bismuth oxide (Pnma, No. 62) was studied in r²SCAN+rVV10, where its theoretical density equals 9.35 g/cm³ and its E_coh per atom equals 3.96 eV atom⁻¹. Experimentally, Bi2O3 (P21/c) has a cohesive energy of 3.61 eV per atom (heats of formation). Experimentally, Bi2O3 (α (bismite), P21/c) has a density of 9.371 g/cm³ (X-ray).

Within DFT-r2SCAN, Na2Be2Si3O9 (Pnma, No. 62) is found to have a magnetic moment per atom of 0.00 μB/atom.

Within DFT-r2SCAN, La2TiAl3 (R-3m) is found to have a ΔEf of -0.43 eV atom⁻¹.

galaxite (manganese aluminate) (transition: Néel) was studied in PBE force theorem, mean field, where its mean-field Néel temperature from the magnetic force theorem equals 191 K.

Within DFT-HSE06, M'-YTaO4 (P2/c) is found to have a computed VBM–CBM gap of 5.70 eV. When it is measured, the optical gap is 5.1 eV (at an unstated temperature, from absorption and luminescence, on a powder).

Within r²SCAN+D4, mercurous fluoride (I4/mmm, No. 139) is found to have a magnetic moment per atom of 0.00 μB/atom.

Within DFT-PBE, MgNiSi2 (Cmcm, No. 63) is found to have an average volume per atom of 14.3 A^3/atom.

Within DD-r²SCANH with spin-orbit coupling, alpha-PbO2-type SnO2 (Pbcn) is found to have a computed VBM–CBM gap of 4.30 eV. As measured, SnO2 (Pbcn) has a band gap of 3.74 eV (film, optical transmission).

Within DFT-r2SCAN, HfMoP (P-62m, No. 189) (no spin) is found to have a theoretical density of 10.83 g/cm³, an E_coh per atom of 6.16 eV atom⁻¹ and a density of states at the Fermi level of 0.335 per eV per atom.

NbSiAs (P4/nmm, No. 129) was studied in DFT-r2SCAN, where its theoretical density equals 6.69 g/cm³, its decomposition energy ΔEd (compound minus competing phases) equals -73 meV per atom, its E_coh per atom equals 5.30 eV atom⁻¹ and its density of states at the Fermi level equals 0.18 per eV per atom.

Within DFT-r2SCAN, Sr2HfNbO6 (P2_1/c, No. 14) is found to have a ΔEf of -3.33 eV atom⁻¹.

W3Si6C6N14 (P-62m) was studied in r²SCAN+rVV10, where its ΔEf equals -0.77 eV atom⁻¹.

BaSc(BO3)(CO3) (R3c, No. 161) was studied in DFT-r2SCAN, where its computed direct band gap equals 4.58 eV.

Within DFT-HSE06, YZn3N3 (R-3m, No. 166) is found to have a ΔEf of -0.51 eV atom⁻¹.

Within DFT-r2SCAN, Ba2Ir2Pt2B (Imm2) is found to have a magnetic moment per atom of 0.00 μB/atom.

Within r²SCAN+rVV10, NiCl3 (P-1) is found to have a theoretical density of 3.30 g/cm³, a decomposition energy ΔEd (compound minus competing phases) of 68 meV per atom and an E_coh per atom of 3.04 eV atom⁻¹.

HoOsBeB (P2_12_12_1, No. 19) was studied in DFT-PBE (remark: 4f moments left out), where its magnetic moment per atom equals 0.00 μB/atom.

copper gallium telluride (P-4m2, No. 115) was studied in r²SCAN+rVV10, where its theoretical density equals 5.99 g/cm³, its decomposition energy ΔEd (compound minus competing phases) equals 8 meV per atom and its E_coh per atom equals 3.35 eV atom⁻¹. In experiments on CuGaTe2 (I-42d), the cohesive energy is 3.239 eV per atom (heat of atomization). In experiments on CuGaTe2 (chalcopyrite, I-42d), the density is 5.99 g/cm³.

FrTlGeBr6 (F-43m, No. 216) was studied in HSEsol, where its computed direct band gap equals 1.83 eV, its computed band gap with SOC equals 1.73 eV, its theoretical density equals 5.61 g/cm³ and its decomposition energy ΔEd (compound minus competing phases) equals 36 meV per atom.

Zn3Fe3O8 (C2/m) was studied in DFT-HSE06, where its Eg^HSE06 equals 1.03 eV.

Ca2MgSe3 (I4/mmm, No. 139) was studied in HSEsol, where its average volume per atom equals 23.8 A^3/atom.

Gd2RhAl6Si4 (R-3m, No. 166) was studied in DFT-r2SCAN (remark: the magnetic order is undecided), where its magnetic moment per atom equals 1.10 μB/atom.

Within DFT-r2SCAN, Cs3NaAu4 (I-43m) is found to have a theoretical density of 6.81 g/cm³, a decomposition energy ΔEd (compound minus competing phases) of 114 meV per atom and an E_coh per atom of 2.35 eV atom⁻¹.

Sr3Ga2As4 (C2/c, No. 15) was studied in HSEsol, where its computed direct band gap equals 1.42 eV, its theoretical density equals 4.92 g/cm³ and its decomposition energy ΔEd (compound minus competing phases) equals -8 meV per atom. When it is measured, the density is 4.847 g/cm³ (single crystal, 200 K, calculated from X-ray cell).

Within DFT-r2SCAN, tetragonal spinel CuRh2O4 is found to have a largest atom-resolved magnetic moment of 0.43 Bohr magnetons, a magnetization of 0.15 T, a magnitude of the spin polarization at the Fermi level of 94 % and a lowest energy among non-FM spin configurations, referenced to FM of 12 meV per magnetic atom. Experimentally, it has an ordered moment of 0.56 μB (tetragonally distorted spinel, powder, for Cu, 4 K, neutron scattering).

PbMg(TeO3)2 (P3m1, No. 156) was studied in DFT-HSE06, where its computed VBM–CBM gap equals 4.17 eV.

titanium tribromide (P6_3/mcm, No. 193) was studied in r²SCAN+rVV10, where its average volume per atom equals 28.5 A^3/atom. Measurements on TiBr3 (R-3) find a volume of 28.21 Å³/atom (diffraction).

Within DFT-r2SCAN, RbB2O3F (P321, No. 150) is found to have a computed VBM–CBM gap of 5.51 eV.

Within DFT-r2SCAN, CeCo2Al6 (P4/mmm, No. 123) is found to have a largest atom-resolved magnetic moment of 0.96 Bohr magnetons, a magnetization of 0.03 T and a magnitude of the spin polarization at the Fermi level of 12 %.

cubic K2LiAlF6 (Fm-3m) was studied in DFT-r2SCAN, where its shear modulus equals 31.8 GPa and its Young's modulus equals 81 GPa.

Within DFT-PBE, KFe2As2 (I4/mmm) is found to have an average volume per atom of 20.8 A^3/atom.

CuNiO2 (P63/mmc) was studied in DFT-r2SCAN, where its magnetic moment per atom equals 0.25 μB/atom.